Computed values

Ti4CoCuAl4 [P4mm], 2 + 2 superlattice | EAM (force field) | volume 16.1 Å³/atom
Co1 Ge2 V1 [P4/nmm, no. 129] | HISS | volume 13.1 Å³/atom
Mo3 Ta2 W3 [Pmmn, no. 59], superlattice, 2/2 stacking | EAM (force field) | volume 16.3 Å³/atom
B2 PdAl | MS2 | volume 14.1 Å³/atom
Mo3 Nb1 [P4/mmm, no. 123] | optB86b-vdW | volume 16.1 Å³/atom
Nd2MnReGe2 [P-4m2], 1 + 1 superlattice | r2SCAN (remark: doubtful: the cell isn't fully relaxed) | volume 21.2 Å³/atom
Al2 Co1 Cu2 [Imm2, no. 44] | PBEsol | volume 12.3 Å³/atom
Al4 Co3 Mn1 [P4/mmm, no. 123] | PET-OMat-S (machine-learned potential) | volume 11.9 Å³/atom
zinc-blende SiSn | vdW-DF-C09 | volume 27.6 Å³/atom
Al1 Mo4 N2 Ru1 [P-6m2, no. 187], superlattice, 2/2 stacking | PBEsol | volume 12.4 Å³/atom
Ba1 O6 Pb1 Ti2 [P4mm, no. 99], superlattice, 2/2 stacking | LDA | volume 12.1 Å³/atom
Ge1 Mg1 Sb2 [I-42d, no. 122] | HSE06 | volume 31.3 Å³/atom
Re1 Te4 W1 [P-3m1, no. 164], superlattice, 2/2 stacking | rev-vdW-DF2 | volume 25.6 Å³/atom
Ga1 Ta3 [Cmcm, no. 63] | PBEsol | volume 16.9 Å³/atom
CdHgSe2 [P-4m2], 1 + 1 superlattice | CHGNet 0.3.0 (machine-learned potential) | volume 30.3 Å³/atom
C1 Cu1 N1 Se1 [P6_3mc, no. 186] | r2SCAN | volume 19.6 Å³/atom
TaTi [P4/nmm], 4 + 4 superlattice | EAM (force field) | volume 17.9 Å³/atom
Pd1 Pt1 Si1 [P4/nmm, no. 129] | N12 | volume 14.7 Å³/atom
CaIrO3-type MgGeO3 | rigid-ion Morse (force field) | volume 9.4 Å³/atom [measured: MgGeO3 (C2/c): volume = 10.88 Å³/atom (293 K, diffraction)]
MgPtGa [P63/mmc] | r2SCAN | volume 16.2 Å³/atom
Ca1 Cu2 La1 Si4 [Amm2, no. 38] | r2SCAN | volume 18.2 Å³/atom
Hg4 S1 Se4 Te1 Zn2 [Cm, no. 8], superlattice, 1/1 stacking | Stillinger-Weber (force field) | volume 26.6 Å³/atom
Au1 Cl4 Cs1 [C2/c, no. 15] | PBEsol | volume 31.8 Å³/atom
Li1 Mg2 Y1 [P4/mmm, no. 123], superlattice, 3/3 stacking | r2SCAN | volume 24.3 Å³/atom